Simulation summary

r2SCAN gives Ag4CuInSn2 (Pm, No. 6) a volume per atom of 19.5 Å³/atom.

TPSS predicts that Bi2ScAlO6 (P4/mmm, No. 123) has a volume per atom of 12.0 Å³/atom.

Experiment gives unstrained RuTe2 (Pa-3) a volume of 21.75 Å³/atom (diffraction). r2SCAN predicts that RuTe2 (Pa-3) (+2% biaxial strain in the (001) plane) has a volume per atom of 23.0 Å³/atom.

PBE predicts that Na8InAg3Pb4 (P-6m2, No. 187) has a volume per atom of 29.3 Å³/atom.

MACE-MPA-0+D3(BJ) (machine-learned potential) predicts that ordered Na0.5Li0.5Ta0.5Nb0.5O3 (R3, No. 146) (uniaxially strained by +2.4% along [0001]) has a volume per atom of 12.3 Å³/atom.

PBEsol predicts that In2GaYN4 (I-4, No. 82) has a volume per atom of 14.9 Å³/atom.

Experimentally, CuCl2 (C2/m) has a volume of 21.92 Å³/atom (diffraction). r2SCAN+rVV10 gives tolbachite (copper(II) chloride) (C2/m, No. 12) a volume per atom of 21.1 Å³/atom.

PBEsol gives ordered Mg0.5Zn0.5Se (P3m1, No. 156) a volume per atom of 24.3 Å³/atom.